Simulation summary

Formula & Space group & System & Functional & Remark & Result & measured \\
\hline
AlZr2N MAX phase & - & C_N center, 1 in 8 & PET-OMAD-S (machine-learned potential) & - & substitution energy 1.81 eV & - \\
ReCoB & Pnma & - & PBEsol & - & unit-cell edge length a 5.554 Å; length of lattice vector b 3.275 Å; length of lattice vector c 6.424 Å; mass density 14.55 g/cm³; mean nearest-neighbor separation 2.150 Å; shortest nearest-neighbor distance 2.063 Å & a = 5.648, b = 3.221, c = 6.554 Å (diffraction, on the paper's own axes) \\
AlAgO2 & P6_3/mmc & (11-20) surface, 5.8 Å film & MACE-MPA-0 (machine-learned potential) & - & surface energy σ 0.97 J/m2 & - \\
Sn3ZrS8 & C2/m & sheet, 2 layers & rev-vdW-DF2 & - & calculated smallest valence-to-conduction band gap at the same k-point 1.079 eV & - \\
ordered ThAs0.75P0.25 & Im-3m & - & PBEsol & - & V/N 22.9 Å3/atom & - \\
ordered Ba0.5Sr0.5Si2 & P2/m & Ge_Si center (site 1 of 2), 1 in 16 & PBEsol & - & unit-cell edge length a 5.156 Å; length of lattice vector b 4.028 Å; length of lattice vector c 6.924 Å; ⟨d⟩ from the doped site to its 3 NNs 2.475 Å; volumetric strain based on volume per atom 0.620 % & - \\
InAu2Lu & Fm-3m & Ag_Au center, 1 in 16 & r2SCAN & - & unit-cell edge length a 6.864 Å; ⟨d⟩ from the doped site to its 8 NNs 3.006 Å; volumetric strain based on volume per atom 0.055 % & - \\
tetragonal WSi2 & I4/mmm & neutral H interstitial, under -2.4% of biaxial strain in the (001) plane, 27-atom cell & PBE & - & density of states N(E) averaged over approximately E_F ± 0.4 eV 0.166 states/eV per atom & - \\
AlBNP & P-6m2 & C substituting for N, 1 in 12 & HSE03 & - & calculated width of the largest electronic gap close to E_F 0.967 eV; calculated E_LUMO − E_HOMO 0.967 eV; net μ_spin per cell 1 Bohr magnetons; maximum local spin moment 0.303 Bohr magnetons & - \\
ordered Ga0.5Al0.5N & R-3m & (11-20) surface, 8.8 Å film & rSCAN & - & electron affinity (EA) 4.18 eV & - \\
SnZrSe4 & P2/m & sheet, 1 layer & LDA (VWN) & - & calculated bandgap 0.00 eV & - \\
ordered Hf0.5Ti0.5O2 & Pmn2_1 & (100) surface, 3.9 Å film & SevenNet-l3i5 (machine-learned potential) & - & surface energy σ 0.42 J/m2 & - \\
Cd2NF & R-3m & - & PBEsol & - & formation enthalpy -0.44 eV/atom & - \\
ordered LiTa0.5Nb0.5O3 & R3 & - & LAK & doubtful: it includes the strain energy of another functional's geometry & excess enthalpy over a mechanical mixture of R3c LiNbO3 and R3c LiTaO3 3.385 meV/atom & - \\
AlYO3 & R-3c & (11-20) surface, 10.6 Å film & PBEsol & - & calculated smallest valence-to-conduction band gap at the same k-point 3.926 eV & - \\
PtMg2Si & P6_3/mmc & - & PBEsol & - & density of states N(E) averaged over approximately E_F ± 0.4 eV 0.213 states/eV per atom & - \\
RuC2 & Pmmn & (100) surface, 5.1 Å film & r²SCAN+rVV10 & doubtful: the cells may differ in a second way, such as a distortion that only some of them made, so their differences needn't come from the stated change & density of states N(E) averaged over approximately E_F ± 0.2 eV 0.595 states/eV per atom & - \\
TaMoS2Te2 & P-6m2 & Sb substituting for Mo, 1 in 4 & PBEsol & doubtful: it includes the strain energy of another functional's geometry & substitution energy 3.43 eV & - \\
GaAuMg2Li4 & R3m & - & RPBE+D3 & - & density of states N(E) averaged over approximately E_F ± 0.2 eV 0.316 states/eV per atom & - \\
ordered Sb2Se1.5Te1.5 & C2/m & (010) surface, 4.1 Å film & LDA & - & electron affinity (EA) 3.76 eV & - \\
LiCoOSe & R3m & (11-20) surface, 4.7 Å film & PBEsol & - & electron affinity (EA) 4.32 eV & - \\
ordered TiSi0.5Ge0.5 & Cmmm & Nb_Ti center, 6.25% Nb & PBEsol & - & density of states N(E) averaged over approximately E_F ± 0.4 eV 0.625 states/eV per atom & - \\
ordered Zr0.2Ti0.8N & Immm & - & PBEsol & - & V/N 9.9 Å3/atom & - \\
w-BN & - & (11-20) surface, 5.1 Å film & HSE06 & - & electron affinity (EA) 2.08 eV & BN (cubic, F-43m): electron affinity = -0.3 eV \\